{"compound": "Co4FeNi5", "space_group": "P4/mmm, #123", "method": "DFT (PBEsol)", "remark": "without LO-TO splitting", "top optical phonon [cm-1]": 256}
{"compound": "Co3Sc2Zr", "space_group": "P4/mmm, #123", "method": "MACE-MPA-0 (machine-learned potential)", "lowest optical phonon at the zone centre (negative if imaginary) [cm⁻¹]": 83.65}
{"compound": "C26H10F4S4", "space_group": "P2_1/c, #14", "system": "at p = 1 GPa", "method": "HSE06+D3(BJ)", "volume [Å³/atom]": 10.6, "experiment": "C26H10F4S4 (P21/c) at ambient pressure: volume 11.46 Å³/atom (113 K, diffraction)"}
{"compound": "ordered LiSn1.5Si0.5Te3", "space_group": "C2/m, #12", "method": "PET-OMAD-S (machine-learned potential)", "lowest optical phonon at the zone centre (negative if imaginary) [cm⁻¹]": 25.13}